compound, space group, system, experiment, theory, remark, result
Ag2 C1 O3, P2_1/m, -, -, GGA-PBE, -, conduction-band effective mass 0.74 m0
La1 Li1 O6 Ti2, I-42m, -, -, PET-OMat-S (machine-learned potential), -, volume per atom 11.5 Å³/atom
Al1 As1 Ga1 N1, P3m1, -0.8% biaxial strain in the (0001) plane, -, GGA-PBEsol, -, strain perpendicular to the (0001) plane 0.474 %
marcasite-type OsP2, Pnnm, -, -, GGA-PBE, -, frequency of the lowest Γ-point optical mode (negative values denote imaginary frequencies) 152.0 cm^-1
Ba1 O6 Sr1 Zr2, P4/mmm, at 4 GPa, -, GGA-PBE, -, volume change -2.478 %
Ag1 Ta1, Cmmm, -, -, GGA-PBEsol, -, volume per atom 17.0 Å³/atom
In2AlAs2Sb, Imm2, +1.2% uniaxial strain along [001], -, GGA-PBE, -, strain energy Es 0.641 meV per atom; applied uniaxial stress (σ > 0 for tension) 0.581 GPa
rock-salt InAs, Fm-3m, -1.6% uniaxial strain along [110], -, LDA, -, density of states N(E) averaged over approximately EF ± 0.2 eV 0.553 states/eV per atom; average electron speed at the Fermi level 8.536 10⁵ m/s
body-centered cubic Ta, -, -, volume = 18.01 Å³/atom (diffraction), GGA-PBEsol, -, volume per atom 17.7 Å³/atom
H4 K1 N2 Na1, Pm, at 1.5 GPa, -, r²SCAN, doubtful, hole effective mass mh* harmonically averaged over directions 1.292 m0
P2 Pb1 Sn1, R3m, -, -, PET-OMAD-S+D3(BJ) (machine-learned potential), -, stiffness matrix element C11 71.68 GPa; stiffness matrix element C12 21.16 GPa; stiffness matrix element C13 9.88 GPa; stiffness matrix element C33 49.29 GPa; stiffness matrix element C44 -13.47 GPa
Cu2 In1 O4 Sc1, P-3m1, -, -, SevenNet-l3i5 (machine-learned potential), -, polycrystalline shear modulus in the Voigt-Reuss-Hill approximation 37.79 GPa; Young's modulus (Voigt–Reuss–Hill average) 103.1 GPa; stiffness matrix element C11 162.9 GPa; stiffness matrix element C12 71.82 GPa; stiffness matrix element C13 99.64 GPa; stiffness matrix element C33 353.6 GPa
S1 Se1 Ti1, R3m, -, -, r2SCAN+rVV10, doubtful: so small a gap may close between the k-points, calculated energy band gap 0.03 eV
Al2 Cu1 Ti1, Cmmm, on the lattice of TiTaAl2, -, GGA-PBE, -, density of states N(E) averaged over approximately EF ± 0.2 eV 0.739 states/eV per atom; average electron speed at the Fermi level 3.600 10⁵ m/s; maximum local spin moment 0.000 μB
Mo1 S2 Ta1 Te2, P3m1, -, -, LDA, -, volume per atom 20.8 Å³/atom
V4MoN5, R-3m, -, -, GFN1-xTB (tight binding), doubtful: it relaxed to a cell whose proportions differ from the given one's by over 8%; without LO-TO splitting, maximum zone-center phonon frequency (no LO-TO splitting) 439 cm^-1
S2 Zr1, -, "free-standing 2D crystal, -0.75% biaxial strain in its plane", -, GLLB-SC, -, calculated direct band gap 3.014 eV
Al1 Ga1 In2 N4, P3m1, +1.6% biaxial strain in the (0001) plane, -, MACE-MPA-0 (machine-learned potential), -, strain energy Es 5.094 meV per atom; average in-plane stress (tensile positive) 3.702 GPa
Ga1 In1 Se1 Te1, R3m, -, -, PET-OMAD-S+D3(BJ) (machine-learned potential), without LO-TO splitting, maximum zone-center phonon frequency (no LO-TO splitting) 249 cm^-1
InSbOF5, C2/m, +6.75% shear strain between [001] and [010], -, HSE06@PBE, -, calculated direct band gap 1.816 eV
Cd3 Se1 Te2, Imm2, -, -, GLLB-SC, -, calculated direct band gap 1.266 eV
ScNbO4, P-4m2, -, -, GGA-PBEsol, doubtful, conduction-band effective mass 0.61 m0
La1 N3 O6, R3m, -2.4% biaxial strain in the (0001) plane, -, MACE-MPA-0 (machine-learned potential), doubtful: it relaxed to a cell whose proportions differ from the given one's by over 8%, volume per atom 13.7 Å³/atom
As1 Br1 Zr1, -, "free-standing 2D crystal, +2.4% uniaxial strain in its plane, at right angles to a shortest lattice vector, other dimensions held", -, LDA, doubtful, ionization energy 5.36 eV